Computed values

HSE run on beta-CsPbI₃ finished: theoretical E_gap = 1.9 eV
r²SCAN run on MoSeO5 (Cm) finished: theoretical E_gap = 1.8 eV
r2SCAN+U+rVV10 run on TiBr2Cl (Cmcm) finished: theoretical E_gap = 1.3 eV
r2SCAN+U run on Ca2 Cr1 O6 V1 (Ima2) finished: theoretical E_gap = 1.0 eV
HSE run on wurtzite CdO finished: theoretical E_gap = 1.1 eV; vs expt.: CdO (Fm-3m): optical gap = 2.2 eV
GGA-PBE run on Al1 Eu2 F7 (C2/m) finished: theoretical E_gap = 0.2 eV
HSE run on Ga1 I1 Lu1 (P-3m1) finished: theoretical E_gap = 0.0 eV
DD-r2SCANH run on H2 O5 Si2 (Ccc2) finished: theoretical E_gap = 10.4 eV
r2SCAN+rVV10 run on ordered Rb₀.₅Na₀.₅InTe₂ (R-3m) finished: theoretical E_gap = 0.5 eV
GGA-PBE run on Ag1 Sb1 Sr1 (P6₃/mmc) finished: theoretical E_gap = 0.0 eV
GGA-PBE run on Gd2 Mo1 O5 (C2/m) finished: theoretical E_gap = 0.0 eV
HSE run on 1T-ZrSe2 (P-3m1) finished: theoretical E_gap = 1.0 eV; vs expt.: band gap = 1.2 eV (1T)
HSE run on Ba2 Cu2 Mg1 S4 (Fddd) finished: theoretical E_gap = 0.1 eV
HSE run on Cd1 F6 Pt1 (R-3) finished: theoretical E_gap = 4.5 eV
r2SCAN+D4 run on S2O3Cl4 (P1), no spin finished: theoretical E_gap = 3.0 eV
HSE run on Br1 Ge1 N1 (Pca2₁) finished: theoretical E_gap = 4.0 eV
HSE run on Ni3 O6 Te1 (R3) finished: theoretical E_gap = 3.2 eV; vs expt.: band gap = 2.6 eV (single crystal, optical transmittance)
r²SCAN run on ordered W₀.₅Mo₀.₅O₂ (P-1) finished: theoretical E_gap = 0.0 eV
r²SCAN run on Ag2SiF6 (P-3m1) finished: theoretical E_gap = 2.9 eV
HSE run on Ba2 Lu1 O6 V1 (Fm-3m) finished: theoretical E_gap = 2.9 eV
evGW0 run on rock-salt MgS (Fm-3m) finished: theoretical E_gap = 5.0 eV
GGA-PBE run on Cr1 O4 S1 (C2/c) finished: theoretical E_gap = 1.2 eV
r2SCAN+D4 run on As2 F12 Hg3 (C2/m) finished: theoretical E_gap = 2.7 eV
HSE run on hexagonal perovskite RbNiCl₃ finished: theoretical E_gap = 4.4 eV
r²SCAN run on Ca1 Cd1 Sr2 (P4/mmm) finished: theoretical E_gap = 0.0 eV
r2SCAN+U run on CrReO4 (C2/m) finished: theoretical E_gap = 0.1 eV
HSE run on Au2 Hg1 Se2 (C2/c) finished: theoretical E_gap = 3.2 eV
HSE run on BeHF (P21/c) finished: theoretical E_gap = 6.9 eV
HSE run on N5 Nb3 Ta1 Y1 (R-3m) finished: theoretical E_gap = 0.0 eV
HSE run on F3 Tl1 (R-3c) finished: theoretical E_gap = 3.6 eV
GGA-PBE run on edgarbaileyite (Hg₆Si₂O₇) finished: theoretical E_gap = 1.7 eV
r²SCAN run on C3 Gd2 Mo2 (C2/m) finished: theoretical E_gap = 0.0 eV